Computed values

compound, space group, system, functional, V/N [Å^3/atom], experiment
Ti3NbSi2C2, Pmmm, at 16 GPa, PBE, 12.1, -
Y2InN3, P-3m1, +1% uniaxial strain along [0001], PBE, 14.2, -
SrAl2SnO6, R32, -, SevenNet-0 (machine-learned potential), 10.7, -
willemite-II silicon nitride, -, -1.2% biaxial strain in the (111) plane, PBEsol, 9.4, "unstrained Si3N4 (P63/m): volume = 10.39 Å³/atom (200 K, diffraction)"
CsAu3O2, P-3m1, -, PBE, 28.9, -
L11 NiCu, -, +3% uniaxial strain along [0001], MEAM (force field), 11.5, -
1T-rhodium ditelluride, P-3m1, +2.4% biaxial strain in the (0001) plane, PET-MAD-S 1.6 (machine-learned potential), 25.2, unstrained RhTe2 (Pa-3): volume = 22.27 Å³/atom (diffraction)
Cs2RbAsBr6, Fm-3m, +1.5% biaxial strain in the (001) plane, PBEsol, 40.0, -
BP, P-6m2, -, GFN1-xTB (tight binding), 15.9, BP (F-43m): volume = 11.68 Å³/atom (diffraction)
SnGeSeTe, Pmm2, -, LDA, 26.9, -
Mg3Al2O6, R3m, -, PET-MAD-S 1.6 (machine-learned potential), 10.5, -
SnSi3C2Ge2, Cm, -, MS2, 15.9, -